{"compound": "FeB-type HfSi", "system": "neutral Hf vacancy defect (VHf), 32-atom simulation cell", "method": "DFT (PBEsol)", "DOS near EF (about ±0.4 eV) [states/eV per atom]": 0.355}
{"compound": "(110) CsF6GeRb surface", "space_group": "F-43m, No. 216", "system": "12.7 Å slab", "method": "DFT (PBE)", "E_vac − E_VBM [eV]": 8.10}
{"compound": "(110) GeO4Sn surface", "space_group": "I41md, No. 109", "system": "6.9 Å slab", "method": "DFT (LDA)", "calculated energy gap [eV]": 1.80}
{"compound": "Al4GaP5", "space_group": "I-4, No. 82", "method": "DFT (PBEsol)", "remark": "without LO-TO splitting", "highest-frequency Γ mode without LO–TO splitting [cm⁻¹]": 436}
{"compound": "Cd12S9SeTe2", "space_group": "P31m, No. 157", "method": "DFT (PBEsol)", "formation energy from the elements [eV atom⁻¹]": -0.55}
{"compound": "S2Ti", "space_group": "P-3m1, No. 164", "system": "neutral Ti vacancy defect (VTi), supercell of 27 atoms, under titanium-rich conditions", "method": "r²SCAN+rVV10", "remark": "doubtful: it includes the strain energy of another functional's geometry", "ΔEf [eV]": 7.95}
{"compound": "(001) AlNi surface", "space_group": "Pmmn, No. 59", "system": "10.2 Å slab", "method": "PW91", "remark": "doubtful: it includes the strain energy of another functional's geometry", "surface formation energy [J m⁻²]": 1.16}
{"compound": "(110) body-centered cubic V surface", "system": "8.4 Å slab", "method": "DFT (PBEsol)", "DOS near EF (about ±0.2 eV) [states/eV per atom]": 1.581}
{"compound": "BiCu", "space_group": "P63/mmc, No. 194", "system": "Mg-for-Bi substitution (MgBi), 1 of 16 replaced", "method": "DFT (PBEsol)", "ΔE_sub [eV]": -0.34}
{"compound": "La5LiSi4", "space_group": "Amm2, No. 38", "method": "DFT (PBE)", "average volume per atom [Å^3/atom]": 27.8}
{"compound": "ε-Ti2N", "space_group": "P42/mnm", "system": "(001) surface, 7.5 Å film", "method": "DFT (PBE)", "DOS near EF (about ±0.2 eV) [states/eV per atom]": 0.929}
{"compound": "6R-TaS2", "space_group": "R3m", "system": "Se substituting for S (site 4 of 4), 1 in 16", "method": "r²SCAN+rVV10", "cell parameter a [angstrom]": 3.354, "c [angstrom]": 36.17, "avg. dopant–NN distance (3 neighbors) [angstrom]": 2.615, "ΔV/V (per-atom volumes) [%]": 1.173}
{"compound": "(010) GeN4Si2 surface", "space_group": "P21/m, No. 11", "system": "4.5 Å slab", "method": "DFT (LDA)", "calculated energy gap [eV]": 0.55}
{"compound": "ReS2Te2W", "space_group": "Pm, No. 6", "system": "free-standing 2D crystal, layer number N = 1", "method": "DFT (LDA)", "calculated energy gap [eV]": 0.00}
{"compound": "B2 AlCo", "space_group": "Pm-3m, No. 221", "method": "DFT (PBEsol)", "remark": "doubtful: the average over energy may be far from the value at the Fermi level itself, and can even change the other way", "DOS near EF (about ±0.4 eV) [states/eV per atom]": 0.456}
{"compound": "(100) theta-Al2O3 surface", "system": "11.5 Å slab", "method": "DFT (PBE)", "EA [eV]": 2.62, "observed": "Al2O3 (phase not stated): electron affinity 1 eV"}
{"compound": "wurtzite ZnS", "space_group": "P63mc", "method": "SevenNet-0 (machine-learned potential)", "average volume per atom [Å^3/atom]": 20.3, "observed": "volume 19.81 Å³/atom (diffraction)"}
{"compound": "Al2GaN3", "space_group": "Pm, No. 6", "system": "In-for-Ga substitution (InGa) (site 1 of 2), 1 of 4 replaced", "method": "DFT (PBE)", "cell parameter a [angstrom]": 5.498, "b lattice parameter [angstrom]": 3.177, "c [angstrom]": 7.781, "avg. dopant–NN distance (4 neighbors) [angstrom]": 2.111, "ΔV/V (per-atom volumes) [%]": 2.835}
{"compound": "(111) fluorite-type CoSi2 surface", "system": "6.1 Å slab", "method": "PET-OMat-S (machine-learned potential)", "surface formation energy [J m⁻²]": 1.28}
{"compound": "(010) ClCsFH surface", "space_group": "Ima2, No. 46", "system": "10.3 Å slab", "method": "hybrid DFT (HSE06)", "E_vac − E_VBM [eV]": 7.63}
{"compound": "MgO2Zn", "space_group": "R-3m, No. 166", "system": "P-for-O substitution (PO) (next to 3 Mg and 3 Zn), 1 of 16 replaced", "method": "BLYP", "remark": "doubtful: it includes the strain energy of another functional's geometry", "ΔE_sub [eV]": 6.76}
{"compound": "(001) rock-salt FRb surface", "space_group": "Fm-3m, No. 225", "system": "11.5 Å slab", "method": "DFT (PBE)", "E_vac − E_VBM [eV]": 5.68}
{"compound": "SiGe3H", "system": "sheet, with F for the outermost H", "method": "DFT (PBEsol)", "EA [eV]": 6.92}
{"compound": "Al5P2As3", "space_group": "R3m", "system": "(11-20) surface, 7.9 Å film", "method": "hybrid DFT (HSE06)", "calculated Eg^dir [eV]": 2.170}
{"compound": "MoFeP", "space_group": "Pnma", "system": "(001) surface, 13.3 Å film", "method": "PET-OMat-S (machine-learned potential)", "surface formation energy [J m⁻²]": 2.57}
{"compound": "GaLiTe2", "space_group": "R3m, No. 160", "method": "DFT (PBEsol)", "remark": "doubtful", "DOS near EF (about ±0.2 eV) [states/eV per atom]": 0.051}
{"compound": "MgBi2O6", "space_group": "P42/mnm", "method": "DFT (r2SCAN)", "remark": "doubtful", "νH": 0.315}
{"compound": "Ge3N8Si3", "space_group": "Pm, No. 6", "system": "neutral Ge vacancy defect (VGe) (site 1 of 3), 28-atom simulation cell", "method": "DFT (PBE)", "net μ_spin per cell [Bohr magnetons]": 4, "maximum site-projected spin moment [Bohr magnetons]": 0.941}
{"compound": "(110) B2 CoFe surface", "system": "9.9 Å slab", "method": "vdW-DF-cx", "work function [eV]": 5.01}
{"compound": "NiPtZn2", "system": "slab model of the (110) surface, film thickness ca. 9 Å, Miller indices {101} in the underlying tetragonal lattice, Co substitution at the outermost Ni positions", "method": "DFT (PBEsol)", "DOS near EF (about ±0.2 eV) [states/eV per atom]": 0.745, "near-EF spin polarization [%]": -52.03, "maximum site-projected spin moment [Bohr magnetons]": 1.235}
{"compound": "GeSi", "space_group": "Cm, No. 8", "system": "neutral Ge vacancy defect (VGe) (site 1 of 5), supercell of 30 atoms, under germanium-rich conditions", "method": "DFT (r2SCAN)", "remark": "doubtful: it includes the strain energy of another functional's geometry", "ΔEf [eV]": 3.42}
{"compound": "Ge2SiSn", "space_group": "P-4m2, No. 115", "method": "DFT (LDA)", "average volume per atom [Å^3/atom]": 23.7}